First-principles data

According to DFT (PBEsol), Ag2CdSiSTe3 (space group Cm) (remark: without LO-TO splitting) has a highest optical phonon frequency at Γ of 445 cm^-1.
At the GAM level, orthorhombic W2NbIr (space group Ama2, no. 40) shows an atomic volume of 16.0 Å3/atom.
At the HISS level, cubic TiAgIn (space group F-43m, no. 216) (remark: doubtful: the gap is so narrow that the bands may be crossed or inverted) shows a theoretical E_g of 0.14 eV.
At the DFT (r2SCAN) level, monoclinic BAl4Sb5 (space group Cm, no. 8) shows an atomic volume of 27.0 Å3/atom.
At the DFT (r2SCAN) level, CdTe (space group Pnma) shows an atomic volume of 35.1 Å3/atom. Experimentally, CdTe (F-43m) has a volume of 34.01 Å³/atom (diffraction).
At the DFT (LDA) level, MoCo4Al3 (space group P4/mmm) shows a magnetic moment of 0.33 Bohr magnetons per atom.
At the DFT (PBEsol) level, rhombohedral LiClF6 (space group R-3, no. 148) (remark: doubtful) shows a softest optical mode frequency at q = 0 (negative if unstable) of -109.2 cm^-1.
According to DFT (r2SCAN), tetragonal Hf2ZrSiO8 (space group I-4, no. 82) has a theoretical density of 7.878 g/cm³, a ⟨d_NN⟩ of 1.880 Å, an a of 4.945 Å, a lattice parameter c of 10.42 Å, an average distance between Zr and its 4 nearest neighbours of 2.031 Å and an average distance between Hf and its 4 nearest neighbours of 2.077 Å.
According to DFT (r2SCAN), orthorhombic In2GaAsBi2 (space group Imm2, no. 44) (constrained to the In2GaAsSb2 lattice) has a D(E) averaged from about 0.2 eV below to about 0.2 eV above E_F of 0.050 states/eV per atom.
At the MS1 level, rhombohedral Y3InS6 (space group R3, no. 146) shows an E_form of -1.82 eV/atom.
According to DFT (PBEsol), pyrite-type Ir3Te8 (space group R-3, no. 148) (remark: without LO-TO splitting) has a highest optical phonon frequency at Γ of 190 cm^-1.
According to DFT (r2SCAN), tetragonal Hf4PtPd (space group P4/mmm, no. 123) (uniaxially strained by -1.2% along [001]) has a D(E) averaged from about 0.2 eV below to about 0.2 eV above E_F of 0.518 states/eV per atom, a strain energy per atom of 0.820 meV/atom and a σ_uniaxial (tensile > 0) of -1.132 GPa.
At the DFT (PBEsol) level, CuAlBr4 (space group I-4) shows a low-frequency dielectric constant of 5.0.
At the SevenNet-0 (machine-learned potential) level, β-Ga2O3 (space group C2/m) shows an atomic volume of 11.0 Å3/atom. Experimentally, it has a volume of 10.44 Å³/atom (273 K, diffraction).
At the LC-ωPBE+SOC level, MgGeP2 (space group I-42d) (+1.5% shear strain between [100] and [001]) (remark: without LO-TO splitting) shows a highest optical phonon frequency at Γ of 434 cm^-1.
At the DFT (PBEsol) level, rocksalt GaN (under biaxial strain of +4.5% in the (110) plane) shows a theoretical E_g of 0.00 eV. As measured, unstrained GaN (P63mc) has a band gap of 3.36 eV (300 K, direct).
According to AM05, rhombohedral In2Al3As3P2 (space group R3m, no. 160) (under biaxial strain of +1% in the (0001) plane) has a theoretical min. direct gap of 1.190 eV.
At the SCAN level, tetragonal MoPt4 (space group I4/m, no. 87) (under biaxial strain of -0.5% in the (001) plane) shows a D(E) averaged from about 0.2 eV below to about 0.2 eV above E_F of 0.927 states/eV per atom.
At the HISS level, RuB2 (space group Pmmn) (remark: without LO-TO splitting) shows a highest optical phonon frequency at Γ of 878 cm^-1.
At the PET-OMAD-S (machine-learned potential) level, trigonal Sn7Ge9 (space group P3m1, no. 156) shows a softest optical mode frequency at q = 0 (negative if unstable) of 20.27 cm^-1.
According to hybrid DFT (HSE06), Heusler Co2MnGa (space group Fm-3m) (+1% biaxial strain in the (111) plane) has a theoretical E_g of 0.00 eV. In experiments on unstrained Co2MnGa (Fm-3m), the band gap is 0 eV (a metal, no gap).
According to DFT (r2SCAN), tetragonal Cu2AlGaS4 (space group I-4, no. 82) (remark: without LO-TO splitting) has a highest optical phonon frequency at Γ of 437 cm^-1.
According to PBEsol on HSE06 bands with spin–orbit coupling, hexagonal NaBeAs (space group P-6m2, no. 187) has an isotropic average of the electron mobility at T = 300 K of 70.98 cm²/Vs, an electron mobility perpendicular to the c axis at 300 K of 78.29 cm²/Vs, a c-axis component of the electron mobility tensor at 300 K of 56.36 cm²/Vs, a directionally averaged hole mobility at 300 K of 73.22 cm²/Vs, a hole mobility in the ab plane at 300 K of 67.58 cm²/Vs and a mobility of holes in the c direction at 300 K of 84.50 cm²/Vs.
According to vdW-DF-C09, orthorhombic MoWIrCu (space group F222, no. 22) (remark: doubtful: it includes the strain energy of another functional's geometry) has a mixing enthalpy with respect to I4/mmm W2IrCu and I4/mmm Mo2IrCu of -6.877 meV/atom.
According to PET-OMAD-S (machine-learned potential), monoclinic Ag2CdSiSe3Te (space group Cm, no. 8) (remark: without LO-TO splitting) has a highest optical phonon frequency at Γ of 391 cm^-1.
At the hybrid DFT (HSE06) level, tetragonal Co4Ni5PtCu2 (space group I4/mmm, no. 139) shows a D(E) averaged from about 0.4 eV below to about 0.4 eV above E_F of 0.330 states/eV per atom, a DOS spin polarization near E_F of -38.29 %, a maximum site-projected spin moment of 2.239 μ_B and a mixing enthalpy with respect to P4/mmm Co2Pt3Cu and P4/mmm Co2Ni3Cu of -28.39 meV/atom.
At the DFT (PBEsol) level, cubic Pt7Ni (space group Fm-3m, no. 225) (under biaxial strain of +2% in the (001) plane) shows a softest optical mode frequency at q = 0 (negative if unstable) of 74.98 cm^-1.
According to PET-OMat-S+D3(BJ) (machine-learned potential), orthorhombic HSF (space group P2_12_12_1, no. 19) (remark: without LO-TO splitting) has a highest optical phonon frequency at Γ of 2560 cm^-1.
At the hybrid DFT (HSE06) level, tetragonal Ta2W2Al (space group I4/mmm, no. 139) shows a softest optical mode frequency at q = 0 (negative if unstable) of 99.50 cm^-1.
According to SevenNet-l3i5 (machine-learned potential), tetragonal AlB4N5 (space group I-4m2, no. 119) has a softest optical mode frequency at q = 0 (negative if unstable) of 216.9 cm^-1.
According to hybrid DFT (HSE06), CoNi3Pt2 (space group P3m1) has a magnetic moment of 0.87 Bohr magnetons per atom.
At the evGW@r2SCAN level, CaAg2SiSTe3 (space group Cm) shows a theoretical min. direct gap of 2.508 eV.